Simulation summary

Crystal  Symmetry  Functional  Result  experiment
Sc3SiSe2  Immm  DFT (r2SCAN)  ε1 at 633 nm 6.7; imaginary part of the dielectric function at 633 nm 12  -
Ca4Pd3Au  P4/mmm  DFT (r2SCAN)  free-carrier plasma frequency 4.61 eV; RMS Fermi velocity 8.05 ×10⁵ m/s; ρ·λ 19.8 ×10⁻¹⁶ Ω m²; min. plasma freq. 4.59 eV; plasma frequency along the direction where it is highest 4.63 eV; product of resistivity and electron mean free path along the most favourable axis 19.4 ×10⁻¹⁶ Ω m²  -
NaPdPS4  I4/mcm  hybrid DFT (HSE06)  calculated energy band gap 2.25 eV  -
bismuth oxyselenide (Bi2O2Se)  I4/mmm  DFT (r2SCAN)  in-plane electron effective mass m*ab 0.15 m_e; effective mass of electrons along the crystallographic c axis 0.46 m_e  electron mass 0.17 m_e (tetragonal anti-ThCr2Si2 type, single crystal, in the basal plane, Shubnikov-de Haas), electron mass 0.37 m_e (along c)
PdCu5Ga2  Pbam  DFT (r2SCAN)  ρλ figure of merit along the worst transport axis 10.1 ×10⁻¹⁶ Ω m²  -
MnTiO4  Cccm  r2SCAN+U  E(VB) − E(VB−1) in the spin channel of the valence-band maximum 0.03 eV  -
C12H24Br2FeN24O6  P-1  r2SCAN+rVV10  me* 15.00 m_e  -
Sr2AgZnF8  P-1  DFT (r2SCAN)  rigidity modulus 26.4 GPa; Young's modulus 67.5 GPa; Poisson ratio (ν) 0.28; theoretical density 4.64 g/cm3; bulk modulus 48.5 GPa; universal anisotropy index A^U 0.68  -
Sr3CrP3  Cmce  r2SCAN+rVV10  mean Cr spin magnetic moment including the spin polarization it induces 3 μB  -
Sc5Al  P4/mmm  DFT (r2SCAN)  nearest-neighbour bond length d(Sc–Al) 2.96 Å; dNN(Sc–Sc) 3.23 Å  -
CaHfAs2  R-3m  DFT (r2SCAN)  V/N 22.8 Å³/atom  -
TbRhSi3  I4mm  DFT (r2SCAN)  average atomic basin volume of terbium from Bader analysis 16.5 Å³; average atomic basin volume of rhodium from Bader analysis 21.5 Å³; average atomic basin volume of silicon from Bader analysis 15.5 Å³  -